Benchmark for HgO (Pnma)

### Cohesive energy
| source | value | notes |
|---|---|---|
| GGA-PBE | 1.96 eV/atom | calculated |
| lab | 401.32 kJ/mol, or 2.0797 eV per atom | enthalpy of atomisation at 298.15 K |
| lab | 2.0619 eV per atom | rhombic, 0 K |

### Density
| source | value | notes |
|---|---|---|
| HSE | 9.97 g/cm³ | calculated |
| GGA-PBE | 9.6 g/cm³ | calculated |
| lab | 11.23 g/cm³ | orthorhombic |
| lab | 11.14 g/cm³ | 293 K, red form |
| lab | 11.08 g/cm³ | single crystal, 300.5 K, red form |

### Formation energy
| source | value | notes |
|---|---|---|
| HSE | -0.284 eV/atom | calculated |
| GGA-PBE | -0.316 eV/atom | calculated |
| lab | -90.8 kJ/mol, or -0.471 eV/atom | formation enthalpy, red, 298.15 K |
| lab | -90.83 kJ/mol, or -0.4707 eV/atom | formation enthalpy, montroydite (red, orthorhombic), 298.15 K |
| lab | -90.21 kJ/mol, or -0.4675 eV/atom | formation enthalpy, yellow, 298 K |

### Band gap
| source | value | notes |
|---|---|---|
| GGA-PBE | 1.42 eV | calculated |
| HSE | 2.86 eV | calculated |
| lab | 2.19 eV | photoconductivity |
| lab | 2.2 eV | - |
| lab | 2.15 eV | 300 K |

### Volume
| source | value | notes |
|---|---|---|
| HSE | 18.03 Å³/atom | calculated |
| GGA-PBE | 18.73 Å³/atom | calculated |
| lab | 16.07 Å³/atom | diffraction |